{"formula": "tetragonal Ba4SnF10(100) slab", "sg": "I4/m", "case": "film thickness 9.6 Å", "xc": "DFT-HSE06", "conduction band minimum below the vacuum level [eV]": 1.0}
{"formula": "MoTe2", "sg": "P-6m2", "case": "sheet, 4 layers", "xc": "EV93", "conduction band minimum below the vacuum level [eV]": 3.4, "experimental value": "MoTe2 (P63/mmc): electron affinity 4.14 eV (film, 5.6 nm, UPS valence edge combined with the Tauc gap)"}